First-principles data

Formula & Space group & System & Functional & Remark & Result & measured \\
\hline
orthorhombic TiYO$_{3}$ & - & - & RPBE & - & net spin moment 0.2 μB per atom & saturation moment per atom 0.168 μB (orthorhombic GdFeO3-type perovskite, single crystal, 5 K, SQUID magnetometry) \\
alpha-Al2O3 & R-3c & - & HSE06+D3 & - & static dielectric constant κ 10 & static permittivity 10 (corundum, microwave ceramic) \\
chalcopyrite cadmium germanium phosphide & - & - & r2SCANh & - & average volume per atom 22 Å³/atom & volume 22.15 Å³/atom (diffraction) \\
MnI$_{2}$ (manganese iodide) & P$\bar{3}$m1 & - & r2SCAN+D3 & D3 may have made this false & lattice parameter along the a axis 4.120 Å; cell length c 6.846 Å & a = 4.16 Å \\
chalcopyrite copper gallium selenide & I$\bar{4}$2d & - & vdW-DF2 & - & longitudinal sound velocity 4.00 km s⁻¹; transverse sound velocity v$_{t}$ 2.19 km s⁻¹; Debye temperature (Θ$_{D}$) 246 K & Debye temperature 275 K (chalcopyrite) \\
K3SbS4 & Cmc21 & - & PBE & - & lattice parameter along the a axis 10.898 Å; lattice parameter b 11.551 Å; cell length c 7.823 Å & a = 10.731, b = 11.279, c = 7.709 Å (powder, 295 K, synchrotron X-ray diffraction, on the paper's own axes) \\
γ-lithium aluminum oxide & - & - & B3LYP & - & average volume per atom 11 Å³/atom & volume 10.43 Å³/atom (345 K, diffraction) \\
wurtzite cadmium selenide & - & - & HSEsol & - & G$_{iso}$ 16.6 GPa; isotropic Young's modulus 45.4 GPa; orientation-averaged Poisson's ratio 0.363; single-crystal elastic constant C11 78.7 GPa; single-crystal elastic constant C12 46.4 GPa; single-crystal elastic constant C13 39.6 GPa & shear modulus 15.3 GPa, Young's modulus 42 GPa, Poisson's ratio 0.37, C11 74 GPa (hexagonal, class 6mm), C12 46.1 GPa (wurtzite), C13 39.3 GPa (hexagonal, single crystal, constant electric field) \\
AuCl$_{3}$ (gold trichloride) & P2$_{1}$/c & - & PBEsol & - & calculated min. direct gap 1.29 eV & - \\
SnZrS$_{3}$ & Pnma & - & r2SCAN & - & cohesive energy (E$_{c}$) 4.85 eV atom⁻¹ & - \\
Mn$_{3}$O$_{4}$ (trimanganese tetraoxide) & I4$_{1}$/amd & - & PBEsol & - & G$_{iso}$ 41.3 GPa; isotropic Young's modulus 112 GPa; orientation-averaged Poisson's ratio 0.360; single-crystal elastic constant C11 242 GPa; single-crystal elastic constant C12 101 GPa; single-crystal elastic constant C13 101 GPa & - \\
rock salt silver(I) chloride & - & - & PBEsol & - & G$_{iso}$ 7.73 GPa; isotropic Young's modulus 22.2 GPa; orientation-averaged Poisson's ratio 0.435; single-crystal elastic constant C11 77.2 GPa; single-crystal elastic constant C12 46.3 GPa; single-crystal elastic constant C13 46.3 GPa & shear modulus 8.03 GPa (isotropic average of measured elastic constants), Young's modulus 19.99 GPa (single crystal), Poisson's ratio 0.414 (isotropic average of measured elastic constants), C11 60 GPa (NaCl structure), C12 36 GPa (NaCl structure) \\
In$_{2}$Ba$_{2}$Se$_{5}$ & Pbca & r2SCAN+rVV10 optimized structure & G0W0 from r2SCAN & - & calculated min. direct gap 2.83 eV & - \\
AlInP$_{2}$ & I$\bar{4}$2d & - & RPBE & - & calculated min. direct gap 1.64 eV & Al0.5In0.5P (alloy, F-43m): smallest direct gap 2.61 eV (film, 6e+17 carriers per cm³, p-type cladding layer in laser structure, photoreflectance) \\
C15 Rh$_{2}$La & Fd$\bar{3}$m & - & PET-OMat (a learned potential that was trained on PBE), at its own relaxed structure and not DFT's & - & average volume per atom 19 Å³/atom & volume 18.49 Å³/atom (diffraction) \\
corundum-type Nb$_{2}$Co$_{4}$O$_{9}$ & - & - & r2SCANh & - & formation enthalpy -2.1 eV atom⁻¹ & - \\
B1 lithium chloride & - & - & vdW-DF2 & - & long-wavelength transverse optical (TO) phonon frequency 145 1/cm & zone-centre TO phonon 191 cm⁻¹ (infrared reflectivity oscillator fit) \\
α-cesium lead trichloride & - & - & SCAN & - & B$_{0}$ 25 GPa & bulk modulus 20.5 GPa (cubic perovskite, single crystal, 323 K, adiabatic, Hill average from single-crystal elastic constants, ultrasonic pulse) \\
InBa$_{2}$SbSe$_{5}$ & Cmc2$_{1}$ & - & RPBE & - & calculated min. direct gap 1.28 eV & - \\
wolframite-type magnesium molybdate & - & - & PBE0 & of the electrons alone, at long wavelengths & refractive index n 2.04; linear birefringence 0.218 & MgMoO4 (C2/m): refractive index 1.83 (powder, at 589 nm, middle principal value, grain immersion in white light) \\
rock salt europium(II) selenide & - & - & HSEsol & of the electrons alone, at long wavelengths & refractive index n 2.60; linear birefringence 0.000 & refractive index 2.43 (at the 4f-5d absorption edge) \\
InBiBa$_{2}$Se$_{5}$ & Cmc2$_{1}$ & - & HSEsol & - & lattice parameter along the a axis 4.284 Å; lattice parameter b 19.001 Å; cell length c 13.135 Å & a = 4.328, b = 19.117, c = 13.181 Å (293 K, diffraction, on the paper's own axes) \\
SiI$_{4}$ (tetraiodosilane) & Pa$\bar{3}$ & - & HSEsol & - & formation enthalpy -0.4 eV atom⁻¹ & formation enthalpy -192 kJ/mol \\
zinc blende cadmium telluride & F$\bar{4}$3m & - & vdW-DF-cx & - & average volume per atom 35 Å³/atom & volume 34.01 Å³/atom (diffraction) \\
cotunnite-type tin(II) chloride & - & - & PBE & - & average volume per atom 31 Å³/atom & volume 26.49 Å³/atom (diffraction) \\
rock salt potassium chloride & Fm$\bar{3}$m & - & PBE0 & without LO-TO splitting & top zone-centre optical mode 131 1/cm & highest zone-centre phonon 145.4 cm⁻¹ \\
Nb$_{2}$K$_{4}$S$_{11}$ & Pca2$_{1}$ & - & r2SCAN+D4 & - & calculated band-gap energy 1.6 eV & - \\
L21 InTiNi$_{2}$ & - & - & PBEsol & - & spin moment of nickel 0.00 μ_B; spin moment of titanium 0.00 μ_B & - \\
Ba$_{6}$Ge$_{25}$ & P4$_{1}$32 & - & PBE+D3 & - & average volume per atom 25 Å³/atom & - \\
InCsCl$_{3}$ & I4/m & - & PBE & - & average volume per atom 34 Å³/atom & - \\
WOF4 & P-1 & - & HSE06 & it relaxed far from the starting structure & average volume per atom 19 Å³/atom & WOF4 (C2/m): volume 14.86 Å³/atom (diffraction) \\
zinc-blende AlAs & F-43m & - & BLYP & - & G$_{iso}$ 41.4 GPa; isotropic Young's modulus 101 GPa; orientation-averaged Poisson's ratio 0.218; single-crystal elastic constant C11 98.9 GPa; single-crystal elastic constant C12 40.1 GPa; single-crystal elastic constant C13 40.1 GPa & shear modulus 44 GPa, Young's modulus 116 GPa, Poisson's ratio 0.27, C11 119.9 GPa (zincblende), C12 57.5 GPa (zincblende) \\